Calculations on triclinic copper(II) tungstate with B3LYP (remark: in its own antiferromagnetic order) yield a net magnetization of 0.00 Bohr magnetons per atom.
Calculations on catangasite (#150) with r2SCAN+D3 yield a formation energy of -2.94 eV per atom.
In the lab, Ca2MgSi2O7 (P-421m) shows a bulk modulus of 99 GPa (powder, synchrotron X-ray diffraction below about 1.7 GPa). With vdW-DF-cx, we obtain for dicalcium magnesium disilicate (#113) a bulk modulus K of 91 GPa.
When CeB4 (P4/mbm) is measured, a = 7.202, c = 4.093 Å (tetragonal). Calculations on cerium tetraboride (#127) with HSEsol yield a cell parameter a of 7.194 Å and a lattice constant c of 4.094 Å.
Calculations on SmBiW2O9 (Pnma) with revPBE+D3 yield a formation energy of -2.23 eV per atom.
Calculations on bismuth thiophosphate (#73) with DFT-r2SCAN yield a formation energy of -0.37 eV per atom.
With vdW-DF3-opt2, we obtain for TiCl4 (P21/c) a formation energy of -1.76 eV per atom.
Measurements on VPt2 (Immm) find a formation enthalpy of -111.6 kJ/mol, or -0.3856 eV/atom (direct synthesis calorimetry at 1473 K). Calculations on MoPt2-type VPt2 with DFT-PBE yield a formation energy of -0.56 eV per atom.
As measured, CuZn (Pm-3m) has a shear modulus of 36.9 GPa (298 K, Hill average of single-crystal elastic constants, ultrasonic), a Poisson's ratio of 0.356 (298 K, adiabatic, Hill average of single-crystal elastic constants, ultrasonic), a C11 of 129.1 GPa (bcc, single crystal, ordered) and a C12 of 109.7 GPa (298 K, adiabatic). As measured, CuZn (bcc) has a Young's modulus of 98.067 GPa (polycrystal). With DFT-PBEsol, we obtain for B2 CuZn a shear modulus (isotropic average) of 37.3 GPa, an E_iso of 103 GPa, a polycrystalline Poisson's ratio ν of 0.376, a second-order elastic constant C11 of 146 GPa, a second-order elastic constant C12 of 134 GPa and a second-order elastic constant C13 of 134 GPa.
In experiments on Cs3Bi2Br9 (P-3m1), the band gap is 2.5 eV. With PBE+D3, we obtain for Cs3Bi2Br9 (P-3m1) a theoretical lowest direct bandgap of 2.48 eV.
Calculations on Sc2Co (#140) with HSEsol (remark: in its own antiferromagnetic order) yield a net magnetization of 0.00 Bohr magnetons per atom.
Measurements on Sr2CaWO6 (P21/c) find a volume of 13.84 Å³/atom (293 K, diffraction). Calculations on double perovskite Sr2CaWO6 (#14) with r2SCAN+D3 yield a volume of 13.7 Å³/atom.
Measurements on GaSn0.5Ge0.5S3 (Fdd2) find a = 7.229, b = 45.366, c = 11.607 Å (298 K, diffraction, on the paper's own axes). Calculations on ordered GaSn0.5Ge0.5S3 (#43) with SCAN yield a cell parameter a of 7.219 Å, a unit cell dimension b of 45.584 Å and a lattice constant c of 11.797 Å.
When CsErZnTe3 (Cmcm) is measured, the band gap is 2.12 eV (approximate value). With B3LYP, we obtain for CsErZnTe3 (#63) (remark: 4f levels left out) a theoretical band gap of 2.59 eV.
Calculations on kagome Fe3Sn2 (#166) with r2SCAN+D3 yield a formation energy of 0.04 eV per atom.
As measured, La2O2S (P-3m1) has a = 4.051, c = 6.943 Å (hexagonal). Calculations on hexagonal La2O2S (P-3m1) with DFT (LDA) yield a cell parameter a of 3.987 Å and a lattice constant c of 6.823 Å.
Measurements on AgI (F-43m) find a band gap of 2.8 eV (zincblende). With HSEsol, we obtain for zinc-blende silver(I) iodide a theoretical lowest direct bandgap of 2.35 eV.
In experiments on MnS (Fm-3m), the volume is 17.82 Å³/atom (diffraction). Calculations on alpha-manganese monosulfide (#225) with BEEF-vdW yield a volume of 17.7 Å³/atom.
In experiments on EuTe (Fm-3m), the C11 is 93.6 GPa (single crystal, 77.6 K, ultrasonic velocities) and the C12 is 6.7 GPa (77.6 K). Calculations on rock-salt europium(II) telluride with rev-vdW-DF2 yield a shear modulus (isotropic average) of 25.5 GPa, an E_iso of 62.2 GPa, a polycrystalline Poisson's ratio ν of 0.221, a second-order elastic constant C11 of 104 GPa, a second-order elastic constant C12 of 3.7 GPa and a second-order elastic constant C13 of 3.7 GPa.
Experiment gives EuTiO3 (perovskite, slightly tetragonal at low temperature, I4/mcm) a saturation moment per atom of 1.346 μB (powder, SQUID magnetometry). Calculations on perovskite europium titanium oxide (#221) with DFT (LDA) (remark: in its own antiferromagnetic order) yield a net magnetization of 0.00 Bohr magnetons per atom.
In the lab, Sr4V2O4(Se2O5)(SeO3)4 (Fdd2) shows a volume of 14.90 Å³/atom (296 K, diffraction). With vdW-DF3-opt2, we obtain for Sr4V2O4(Se2O5)(SeO3)4 (Fdd2) a volume of 14.7 Å³/atom.
Experimentally, Tl2Te3 (C2/c) has a band gap of 0.7 eV (single crystal, conductivity and Hall effect). Calculations on dithallium tritelluride (#9) (using the r2SCAN-rVV10 relaxed structure) with LAK yield a theoretical band gap of 0.60 eV.
With HSE06+D3, we obtain for titanium oxybromide (#59) a formation energy of -2.38 eV per atom.
Experiment gives ZnMn2O4 (I41/amd) a = 5.74, c = 9.15 Å (hetaerolite). Calculations on spinel zinc manganite with optB88-vdW yield a cell parameter a of 5.726 Å and a lattice constant c of 9.322 Å.